Computed values

trigonal ordered W0.5Mo0.5S1.5Te0.5 (P3m1), (0001) in-plane biaxial strain of +1%
functional: DFT-LDA
hole effective mass (harmonic mean over directions): 0.795 m0
elastic strain energy: 2.780 meV atom⁻¹
direction-averaged in-plane stress σip (positive for tension): 2.612 GPa

trigonal ordered SnS1.75Se0.25 (P3m1)
functional: SevenNet-l3i5+D3(BJ) (machine-learned potential)
lowest zone-center optical phonon frequency (negative if imaginary): 15.78 cm^-1

trigonal Mo1 Nb2 (P-3m1)
functional: GGA-PBEsol
mass density: 9.383 g/cm³
mean nearest-neighbour distance: 2.763 Å
a-axis lattice constant: 4.510 Å
c: 2.831 Å
average of the 8 shortest interatomic distances from the Nb site: 2.787 Å

lonsdaleite silicon, (0001) in-plane biaxial strain of -0.75%
functional: GGA-PBEsol
V/N: 19.8 Å3/atom
measured: unstrained Si (Fd-3m): volume = 20.02 Å³/atom (300 K, diffraction)

TiVSi4 (Amm2), +3.6% biaxial strain in the (001) plane, other dimensions held
functional: LDA (VWN)
near-Fermi-level density of states (DOS, window half-width ≈ 0.2 eV): 0.566 states/eV per atom

trigonal As1 F1 Mg1 Zn1 (P3m1), external pressure of 6 GPa
functional: GGA-PBEsol
calculated lowest direct band-gap energy E_dir: 1.078 eV

MnCl2 (C2/m)
functional: HSE
calculated bandgap: 4.90 eV

trigonal lithium hexafluorozirconate, (0001) in-plane biaxial strain of +1%
functional: SCAN
remark: doubtful
electron band mass: 4.51 m0

tetragonal In1 Li1 Mg6 O8 (P4/mmm), (110) in-plane biaxial strain of +1.5%
functional: GGA-PBE
a-axis lattice constant: 4.323 Å
c: 8.811 Å
mass density: 3.989 g/cm³
mean nearest-neighbour distance: 2.109 Å
d_min(Mg–first shell): 2.022 Å
maximum first-shell bond length around magnesium: 2.384 Å

manganese(II) iodide, 2D sheet
functional: MS2
ionization energy: 5.62 eV

hexagonal Al1 As2 B1 (P-6m2)
functional: r2SCAN+D3(BJ)
near-Fermi-level density of states (DOS, window half-width ≈ 0.4 eV): 0.329 states/eV per atom

SnO2 (Fd-3m)
functional: HSE06@PBE
calculated lowest direct band-gap energy E_dir: 3.507 eV
measured: SnO2 (rutile, P42/mnm): band gap = 3.7 eV (0 K)

rhombohedral Al1 Cu1 (R-3m), +2.4% [0001] uniaxial strain, lateral dimensions fixed
functional: PW91
near-Fermi-level density of states (DOS, window half-width ≈ 0.2 eV): 0.305 states/eV per atom
average vF: 9.649 10⁵ m/s
elastic strain energy: 6.296 meV atom⁻¹
σ (uniaxial, tension positive): 5.746 GPa

tetragonal Cs2 La1 O8 Ta2 (P4/mmm)
functional: GGA-PBEsol
remark: doubtful: it includes the strain energy of another functional's geometry
E_f: -2.60 eV per atom

orthorhombic Fe3 O5 Si1 (Pmn2_1)
functional: r²SCAN
maximum site-projected spin moment: 3.620 μ_B

molybdenum disulfide, 2D sheet, both in-plane lattice constants changed by +0.8%
functional: GGA-PBE
ionization energy: 5.74 eV

Zr2CSn MAX phase (P63/mmc), +0.75% biaxial strain in the (0001) plane
functional: PET-OMat-S (machine-learned potential)
elastic strain energy: 1.578 meV atom⁻¹
direction-averaged in-plane stress σip (positive for tension): 1.833 GPa

Mg2ZnO3 (I4/mmm), -0.75% biaxial strain in the (001) plane
functional: GGA-PBEsol
V/N: 9.4 Å3/atom

HfZr3O8 (I-42m), -3.6% biaxial strain in the (001) plane, other dimensions held
functional: GGA-PBE
mean nearest-neighbour distance: 2.038 Å
d_min(Hf–first shell): 2.030 Å
maximum first-shell bond length around hafnium: 2.030 Å

β-indium monoselenide (P6_3/mmc)
functional: optB86b-vdW
V/N: 29.9 Å3/atom

tetragonal ordered MgTe0.5S0.5 (P-4m2)
functional: DFT-LDA
electron band mass: 0.22 m0

trigonal ordered In0.375Al0.625P (P3m1)
functional: r²SCAN
calculated bandgap: 1.55 eV

Ga5AlN6 (P3m1)
functional: HSE06@PBE
calculated bandgap: 3.47 eV

rhombohedral Al1 As1 B1 Sb1 (R3m)
functional: DFT-LDA
near-Fermi-level density of states (DOS, window half-width ≈ 0.2 eV): 0.342 states/eV per atom
average vF: 9.001 10⁵ m/s